{"formula": "Ni2HfSb", "sg": "P63/mmc, hexagonal", "xc": "a learned potential, at 300 K with vibrations, on a structure that the potential relaxed and DFT didn't", "volume at 300 K with vibrations by a learned potential [Å³ per atom]": 15.64}
{"formula": "ScNiSi", "sg": "Pnma, orthorhombic", "xc": "a learned potential, at 300 K with vibrations, on a structure that the potential relaxed and DFT didn't", "volume at 300 K with vibrations by a learned potential [Å³ per atom]": 14.83, "experimental value": "volume 14.81 Å³/atom (diffraction)"}
{"formula": "Mg3Ga2Se6", "sg": "R3, rhombohedral", "xc": "a learned potential, at 300 K with vibrations, on a structure that the potential relaxed and DFT didn't", "volume at 300 K with vibrations by a learned potential [Å³ per atom]": 26.01}
{"formula": "In2GeTe", "sg": "I-42d", "xc": "a learned potential, at 300 K with vibrations, on a structure that the potential relaxed and DFT didn't", "volume at 300 K with vibrations by a learned potential [Å³ per atom]": 31.88}
{"formula": "Mg2GaSbN4", "sg": "Pc, monoclinic", "xc": "a learned potential, at 300 K with vibrations, on a structure that the potential relaxed and DFT didn't", "volume at 300 K with vibrations by a learned potential [Å³ per atom]": 12.90}
{"formula": "double perovskite LiLa2SbO6", "xc": "a learned potential, at 300 K with vibrations, on a structure that the potential relaxed and DFT didn't", "volume at 300 K with vibrations by a learned potential [Å³ per atom]": 12.80, "experimental value": "volume 12.81 Å³/atom (diffraction)"}
{"formula": "TlY(BO3)2", "sg": "R-3, rhombohedral", "xc": "a learned potential, at 300 K with vibrations, on a structure that the potential relaxed and DFT didn't", "volume at 300 K with vibrations by a learned potential [Å³ per atom]": 11.54}
{"formula": "Hg2CdS3", "sg": "Cc, monoclinic", "xc": "a learned potential, at 300 K with vibrations, on a structure that the potential relaxed and DFT didn't", "volume at 300 K with vibrations by a learned potential [Å³ per atom]": 24.96}